- hafnium trisulfide (P21/m), +1% uniaxial strain along [010]: HSE06+D3 cell length a 5.069 angstrom, unit-cell edge length b 3.613 angstrom, unit-cell edge length c 9.099 angstrom, mass density 5.512 g/cc, average nearest-neighbor distance 2.315 angstrom, shortest Hf–neighbor distance in the first coordination shell 2.576 angstrom [expt.: HfS3 (monoclinic ZrSe3-type, P21/m): a = 5.114, b = 3.608, c = 8.974 Å (powder XRD, on the paper's own axes); unstrained HfS3 (P21/m): density = 5.7 g/cm³]
- Sr4Al2C (I41/amd): r2SCAN mean atomic volume 31.2 Å3/atom
- Ga3Al2P4As (R3m): r2SCAN electron band mass 0.36 m_0
- Cu2CrSiSe4 (I-42m): r2SCAN mean atomic volume 21.5 Å3/atom
- PtPd3Ga4 (R3): SevenNet-l3i5 (machine-learned potential) formation energy per atom -0.66 eV/atom
- Mn2GeAl (P4/mmm): r2SCAN density of states N(E) averaged over approximately EF ± 0.2 eV 0.745 states/eV per atom, ⟨vF⟩ 3.197 10⁵ m/s, spin polarisation near the Fermi level 13.09 %, largest on-site spin moment 2.411 μB
- BaRh3Zn2 (P6/mmm), -3.6% biaxial strain in the (0001) plane: OFR2 computed energy gap 0.00 eV
- Cr3GaC2 (P63/mmc): r2SCAN S-wave velocity of the polycrystalline material 4.183 km/s, ΘD (elastic) 625.5 K